DFT results

We ran PBEsol on Ni3BeSi2 (P-3m1) and found that its energy of formation is -0.55 eV per atom.
We ran r2SCAN on the (001) surface of parawollastonite (CaSiO3) (P21/c) and found that its ionization potential is 6.09 eV.
We ran r2SCAN on Ca4Bi2O9 (P-3c1) and found that its shear modulus is 50 GPa and its Young's modulus is 131 GPa.
We ran r2SCAN+rVV10 on LiIn2AsTeSe (P-4m2) and found that its net moment is 0.00 μB per atom.
When a (112) slab of BaRhPdInPb (P4/nmm) is calculated with RPBE, the adsorption energy of O by RPBE is -0.05 eV, the adsorption energy of CO by RPBE is -2.17 eV and the adsorption energy of O less that of CO by RPBE is 2.12 eV.
When AlSi2C2N (Cmc21) is calculated with r2SCAN, the electron mass in the lightest direction is 0.29 mₑ, the electron mass in the heaviest direction is 0.53 mₑ, the electrons' distance to the next band at their edge is 0.00 eV, the electrons' least distance to the next band, among the states near their edge is 0.00 eV, the distance from the electrons' edge to the other spin's is 0.00 eV and the hole mass in the lightest direction is 0.43 mₑ.
We ran r2SCAN+rVV10 on PbBr2 (P-3m1) and found that its bulk modulus is 16 GPa.
When Y3SiC (Cmcm) is calculated with r2SCAN, the energy of formation is -0.61 eV per atom.
When Ru2ZnSn (Fm-3m) is calculated with r2SCAN+rVV10, the density is 10.86 g/cm³, the energy above competing phases is 64 meV/atom, the cohesive energy is 4.71 eV/atom and the states at Fermi level is 0.85 per eV per atom.
We ran r2SCAN on Sc2MoGaC2 (P63/mmc) and found that its density is 5.50 g/cm³, its energy above competing phases is 43 meV/atom, its cohesive energy is 5.86 eV/atom and its states at Fermi level is 0.31 per eV per atom.
When a H_i center in Cu2BeSiTe4 (I-4) is calculated with r2SCAN, against HSE06's band edges, the defect's donor level, below the conduction-band bottom is 0.95 eV, the defect's acceptor level, above the valence-band top is 0.39 eV, the defect's deepest level, from the nearer band edge is 0.39 eV and the formation energy of interstitial H⁺ at the valence-band top is 1.55 eV.
When a (011) slab of Sr4La2Bi2Mg3NiTa2Sb2O24 (P-1) (against: InP) is calculated with r2SCAN (remark: from the mean of two faces 1.0 eV apart; about 1.5 eV more on a face of like energy), the semilocal ionisation energy is 4.37 eV and the semilocal electron affinity is 1.40 eV.
When NaPb14GdS16 (Fmm2) is calculated with r2SCAN+rVV10 (remark: the magnetic order is undecided), the largest atomic moment is 6.98 μB, the magnetisation is 0.10 T and the lead of parallel spins over the best other order is -2 meV per magnetic atom.
When chalcopyrite MgSiAs2 (I-42d) is calculated with G0W0 with spin-orbit coupling, the theoretical band gap is 2.08 eV. In the lab, it shows an optical gap of 1.83 eV (at an unstated temperature).
When NaAlCr4Te8 (F-43m) is calculated with r2SCAN, the volume is 28.2 Å³ per atom.
When Ir (C2/m) is calculated with r2SCAN, the energy of formation is 0.23 eV per atom.